Simulation summary

r²SCAN predicts that Ta2H (P-3m1) has a formation enthalpy of 0.07 eV per atom. Measurements on Ta2H (phase not stated) find a formation enthalpy of -32.6 kJ/mol (single crystal, 298 K).
r²SCAN predicts that BPO4 (Pc) has a high-frequency dielectric constant ε∞ (r2SCAN) of 2.50. As measured, BPO4 (tetragonal I-4) has an electronic permittivity of 2.7 (single crystal, in the basal plane, 300 K, FTIR reflectivity).
GGA-PBE predicts that Co2Te3S15 (R3) has a total magnetic moment per atom of 0.00 μB per atom.
HSE gives W2TlNaCs2O8 (P-3m1) a theoretical min. direct gap of 6.09 eV, a density of 5.70 g cm⁻³ and an energy relative to the most stable decomposition products of 30 meV/atom.
r²SCAN+U gives ReMnCl6 (P312) a density of 3.58 g cm⁻³ and an energy relative to the most stable decomposition products of -32 meV/atom.
r²SCAN predicts that Ti3Na5O8 (F222) (remark: the magnetic order is undecided) has a maximum atomic magnetic moment μ_max of 0.33 μB, a net magnetization of 0.07 T and a ferromagnetic stabilization energy relative to the lowest competing magnetic order of 0.0 meV per magnetic atom.
r²SCAN+rVV10 predicts that Cu(IO3)3 (P63) has a formation enthalpy of -0.37 eV per atom.
r²SCAN+U gives AgVF7 (P21) a formation enthalpy of -2.30 eV per atom.